DFT results

When rhombohedral TaLi2SbO6 (R-3) is calculated with PW91, the calculated band gap is 2.74 eV.
We ran r²SCAN on a 2D sheet of SnSi3H (with F for the outermost H) and found that its calculated band gap is 0.94 eV.
When a (1 1 0)-oriented tetragonal CuPtHf2 surface (P4/mmm) (4.7 Å film) is calculated with optB88-vdW, the calculated band gap is 0.00 eV.
When orthorhombic LaSO (Cmce) is calculated with PBE, the calculated band gap is 1.46 eV. Measurements on it find a band gap of 2.56 eV (powder, diffuse reflectance).
When monoclinic AlGa5N6 (Cm) is calculated with PBEsol+D3, the calculated band gap is 2.33 eV.
We ran PBEsol on a (10-11)-oriented rhombohedral Co6Ir surface (R-3) (4.2 Å film) and found that its calculated band gap is 0.00 eV.
When a 2D sheet of monoclinic MoWS3Te (Pm) (2 layers) is calculated with r2SCAN+D3(BJ), the calculated band gap is 0.67 eV.
We ran rSCAN on hexagonal ZnCs6Se4 (P63mc) and found that its calculated band gap is 1.77 eV.
When the (1 1 0) facet of titanium(IV) oxide(B) (C2/m) (7.2 Å film) is calculated with HSEsol, the calculated band gap is 4.35 eV. Experiment gives TiO2 (TiO2 (B), C2/m) a band gap of 3.0 eV (n-type).
When a (11-20)-oriented trigonal Be3MgO4 surface (P3m1) (4.3 Å film) is calculated with HSE06@PBE, the calculated band gap is 5.34 eV.
We ran HSE06 on a (1 1 0)-oriented half-Heusler PtTiGe surface (4.2 Å film) (remark: doubtful: the step to a band edge, which was taken from another method's bands, may not hold here) and found that its calculated band gap is 0.65 eV.
When a (0 1 0)-oriented orthorhombic stannous sulfide surface (Pnma) (8.0 Å film) is calculated with PBE, the calculated band gap is 1.15 eV. Experimentally, bulk SnS (Pnma) has a band gap of 1.08 eV (300 K, optical absorption).
We ran HSE06 on a (0001)-oriented alpha-quartz germanium(IV) oxide surface (P3121) (9.6 Å film) and found that its calculated band gap is 5.13 eV. Experimentally, bulk GeO2 (hexagonal, quartz type, P3121) has a band gap of 6.6 eV.
When a 2D sheet of monoclinic Ge2Sb4SeTe7 (Cm) (2 layers) is calculated with LDA, the calculated band gap is 0.00 eV.
When a (0 0 1)-oriented monoclinic GeSiO4 surface (P2/c) (4.7 Å film) is calculated with HSE03, the calculated band gap is 5.17 eV.
We ran PBE on a (1 1 0)-oriented tetragonal WTa2 surface (P4/mmm) (4.6 Å film) and found that its calculated band gap is 0.00 eV.
We ran LDA on TiCu (P4/mmm) and found that its calculated band gap is 0.00 eV.
When a (1 1 1)-oriented gold surface (9.3 Å film) is calculated with LDA, the calculated band gap is 0.00 eV. In experiments on bulk Au (Fm-3m), the band gap is 0 eV (a metal, no gap).
We ran revPBE on a (0 0 1)-oriented orthorhombic WCoP surface (Pnma) (10.0 Å film) and found that its calculated band gap is 0.00 eV.
We ran PBE on a (0001)-oriented elemental ruthenium surface (12.7 Å film) and found that its calculated band gap is 0.00 eV. As measured, bulk Ru (P63/mmc) has a band gap of 0 eV (a metal, no gap).
We ran optB88-vdW on a 2D sheet of ZrSnTeSSe2 and found that its calculated band gap is 0.00 eV.
We ran PBEsol0 on monoclinic NbTaSc2O8 (P2) and found that its calculated band gap is 5.99 eV.
We ran PBEsol on the (100) surface of NaSn2 (Fmmm) (7.0 Å film) and found that its calculated band gap is 0.00 eV.
We ran HSEsol on a (11-20)-oriented trigonal TiSiC2 surface (P3m1) (9.7 Å film) and found that its calculated band gap is 1.71 eV.